Computed values

GGA-PBE gives a fluorine dopant on an oxygen site ($\mathrm{F_{O}}$) in hexagonal LiO (space group P6$_{3}$/mmc) (1 out of 16) a lattice constant a of 3.137 Å, a lattice constant c of 7.961 Å, a mean distance from the doped site to its nearest neighbour of 1.968 Å and a change in volume per atom of 2.235 %.
Experiment gives PdSi (Pnma) a = 5.65, b = 3.4, c = 6.15 Å (powder, X-ray diffraction, on the paper's own axes) and a density of 7.69 g/cm³. GGA-PBEsol predicts that MnP-type PdSi (space group Pnma) has a lattice constant a of 5.544 Å, a lattice constant b of 3.451 Å, a lattice constant c of 6.075 Å, a density of 7.686 g/cm³, a mean distance to the nearest neighbour of 2.428 Å and a mean distance from Si to its 8 nearest neighbours of 2.565 Å.
GGA-PBE predicts that R8 Si (space group R-3) has a lattice constant a of 9.446 Å and a lattice constant c of 5.657 Å.
GGA-PBE predicts that As$_{2}$Ca$_{3}$Hg$_{3}$P (space group P3) has a lattice constant a of 7.728 Å and a lattice constant c of 4.241 Å.
In experiments on CIY (C2/m), a = 7.174, b = 3.866, c = 10.412 Å (diffraction structure determination, on the paper's own axes). PBE+D3(BJ) predicts that CIY (space group C2/m) has a lattice constant a of 7.189 Å, a lattice constant b of 3.850 Å, a lattice constant c of 10.36 Å, a density of 5.292 g/cm³, a mean distance to the nearest neighbour of 2.244 Å and a β of the conventional cell of 93.85 °.
GGA-PBEsol predicts that a ruthenium dopant on a vanadium site ($\mathrm{Ru_{V}}$) in Mn$_{2}$O$_{7}$V$_{2}$ (space group C2/m) (1 out of 6) has a lattice constant a of 6.218 Å, a lattice constant b of 8.661 Å, a lattice constant c of 5.029 Å, a mean distance from the doped site to its 4 nearest neighbours of 1.848 Å and a change in volume per atom of 0.521 %.
GGA-PBE gives GeSi$_{3}$Sn$_{2}$ (space group P3m1) a lattice constant a of 4.188 Å, a lattice constant c of 10.23 Å, a density of 4.215 g/cm³, a mean distance to the nearest neighbour of 2.458 Å and a shortest distance between two atoms other than H of 2.358 Å.
When CoSbZr (F-43m) is measured, a = 6.068 Å (half-Heusler). GGA-PBE predicts that half-Heusler CoSbZr has a lattice constant a of 6.097 Å, a density of 7.970 g/cm³, a mean distance to the nearest neighbour of 2.640 Å and a mean distance from Sb to its 4 nearest neighbours of 2.640 Å.
GGA-PBEsol predicts that Li substituting for Mg (site 2 of 3) in Mg5Zn2O7 (space group R-3m) (6.67% Li) has a lattice constant a of 2.988 Å, a lattice constant c of 51.16 Å, a mean distance from the doped site to its 6 nearest neighbours of 2.161 Å and a change in volume per atom of -0.342 %.
GGA-PBEsol predicts that an oxygen dopant on a nitrogen site ($\mathrm{O_{N}}$) (next to 4 Co and 2 Ni) in Cd$_{2}$Co$_{3}$N$_{2}$Ni$_{3}$ (space group Pmmm) (dopant: O, 12.5%) has a lattice constant a of 3.736 Å, a lattice constant b of 3.798 Å, a lattice constant c of 7.714 Å, a mean distance from the doped site to its 6 nearest neighbours of 1.947 Å and a change in volume per atom of 0.503 %.
GGA-PBE gives a chlorine dopant on a tellurium site ($\mathrm{Cl_{Te}}$) (next to 1 Al and 2 In) in a sheet of Al$_{2}$In$_{2}$Se$_{3}$Te$_{3}$ (1 out of 6) a lattice constant a of 3.910 Å, a lattice constant b of 7.166 Å, a height between the outermost atoms of 7.099 Å, a mean distance from the doped site to its 3 nearest neighbours of 2.979 Å and a change in area per atom of -1.140 %.
LDA gives a germanium dopant on a gallium site ($\mathrm{Ge_{Ga}}$) in ordered Ga$_{0.5}$Al$_{0.5}$N (space group P3m1) (1 out of 9) a lattice constant a of 3.135 Å, a lattice constant c of 5.082 Å, a mean distance from the doped site to its 4 nearest neighbours of 1.901 Å and a change in volume per atom of 1.107 %.
r²SCAN gives CN$_{4}$Zr$_{5}$ (space group C2/m) a lattice constant a of 10.81 Å, a lattice constant b of 3.265 Å and a lattice constant c of 7.991 Å.
GGA-PBE gives CGe$_{2}$Si$_{3}$ (space group I$\bar{4}$m2) a lattice constant a of 3.655 Å, a lattice constant c of 15.80 Å, a density of 3.800 g/cm³, a mean distance to the nearest neighbour of 2.212 Å and a shortest distance between two atoms of 2.077 Å.
GGA-PBEsol predicts that a germanium dopant on an aluminum site ($\mathrm{Ge_{Al}}$) (next to 9 Al and 3 Cu) in Al$_{3}$Cu (space group P$\bar{3}$m1) (1 out of 27) has a lattice constant a of 2.804 Å, a lattice constant c of 8.700 Å, a mean distance from the doped site to its 12 nearest neighbours of 2.781 Å and a change in volume per atom of 0.303 %.
r²SCAN gives a boron dopant on a carbon site ($\mathrm{B_{C}}$) (site 1 of 2) in C$_{2}$Ge$_{2}$Si$_{5}$Sn (space group R3m) (dopant: B, 16.7%) a lattice constant a of 3.621 Å, a lattice constant c of 46.45 Å, a mean distance from the doped site to its 4 nearest neighbours of 2.149 Å and a change in volume per atom of 0.298 %.
r²SCAN predicts that Al$_{3}$LuO$_{6}$ (space group R3) has a lattice constant a of 4.996 Å and a lattice constant c of 13.21 Å.
GGA-PBEsol gives a barium dopant on a potassium site ($\mathrm{Ba_{K}}$) in KLaO$_{6}$Ti$_{2}$ (space group Pmm2) (1 out of 4) a lattice constant a of 3.912 Å, a lattice constant b of 7.805 Å, a lattice constant c of 3.904 Å, a mean distance from the doped site to its 12 nearest neighbours of 2.818 Å and a change in volume per atom of 1.089 %.
PBE+D3(BJ) gives S$_{4}$Ta$_{2}$Zn (space group P$\bar{3}$m1) a lattice constant a of 3.361 Å, a lattice constant c of 12.06 Å, a density of 7.818 g/cm³, a mean distance to the nearest neighbour of 2.474 Å and a mean spacing of the layers of 12.06 Å.
In experiments on NY (Fm-3m), a = 4.877 Å (NaCl type, 296 K) and the density is 5.87 g/cm³ (cubic). GGA-PBE gives rock-salt NY a lattice constant a of 4.896 Å, a density of 5.823 g/cm³, a mean distance to the nearest neighbour of 2.448 Å and a shortest distance between two atoms of 2.448 Å.
PBE+D3(BJ) predicts that ordered InSe$_{0.75}$S$_{0.25}$ (space group P3m1) has a lattice constant a of 3.998 Å and a lattice constant c of 16.49 Å.
r²SCAN gives a lanthanum dopant on an yttrium site ($\mathrm{La_{Y}}$) (10-fold site) in Ir$_{3}$Y$_{5}$ (space group P4/ncc) (1 out of 20) a lattice constant a of 10.91 Å, a lattice constant c of 6.409 Å, a mean distance from the doped site to its 10 nearest neighbours of 3.172 Å and a change in volume per atom of 0.694 %.
PBE+D3(BJ) gives Cl$_{2}$N$_{2}$SnZr (space group C2/m) a lattice constant a of 18.91 Å, a lattice constant b of 3.503 Å, a lattice constant c of 6.338 Å, a density of 4.907 g/cm³, a mean distance to the nearest neighbour of 2.311 Å and a β of the conventional cell of 95.22 °.
Experiment gives HfSiV (P4/nmm) a = 3.662, c = 7.135 Å (PbFCl type). r²SCAN predicts that HfSiV (space group P4/nmm) has a lattice constant a of 3.645 Å and a lattice constant c of 7.144 Å.
PBE+D3(BJ) predicts that NbSTe (space group R3m) has a lattice constant a of 3.457 Å, a lattice constant c of 19.02 Å, a density of 6.391 g/cm³, a mean distance to the nearest neighbour of 2.572 Å and a mean spacing of the layers of 6.340 Å.
GGA-PBE gives P substituting for S in a sheet of WS2 (1 in 24) a lattice constant a of 3.194 Å, a height between the outermost atoms of 3.192 Å, a mean distance from the doped site to its 3 nearest neighbours of 2.445 Å and a change in area per atom of 0.493 %.
GGA-PBEsol predicts that GeHfN$_{8}$Si$_{4}$ (space group F$\bar{4}$3m) has a lattice constant a of 8.068 Å.
GGA-PBEsol gives N$_{2}$NbTi (space group P4/mmm) a lattice constant a of 3.042 Å, a lattice constant c of 4.294 Å, a density of 7.053 g/cm³, a mean distance to the nearest neighbour of 2.147 Å and a mean distance from N to its 6 nearest neighbours of 2.150 Å.
When AlAs (F-43m) is measured, a = 5.661 Å (zincblende, 298 K) and the density is 3.76 g/cm³ (cubic, 300 K). GGA-PBE gives B3 AlAs a lattice constant a of 5.732 Å, a density of 3.593 g/cm³, a mean distance to the nearest neighbour of 2.482 Å and a mean distance from Al to its 4 nearest neighbours of 2.482 Å.
LDA gives Ba2FeTaO6 (space group P4/mmm) a lattice constant a of 3.959 Å and a lattice constant c of 8.021 Å.
GGA-PBEsol predicts that Al substituting for Ni in HfNiSi2 (space group Pmn21) (12.5% Al) has a lattice constant a of 3.944 Å, a lattice constant b of 5.535 Å, a lattice constant c of 5.130 Å, a mean distance from the doped site to its 7 nearest neighbours of 2.572 Å and a change in volume per atom of 1.522 %.
r²SCAN gives a phosphorus dopant on a germanium site ($\mathrm{P_{Ge}}$) (site 3 of 3) in ordered Ge$_{0.25}$Si$_{0.75}$ (space group P3m1) (1 out of 9) a lattice constant a of 3.863 Å, a lattice constant c of 19.07 Å, a mean distance from the doped site to its 4 nearest neighbours of 2.334 Å and a change in volume per atom of -0.682 %.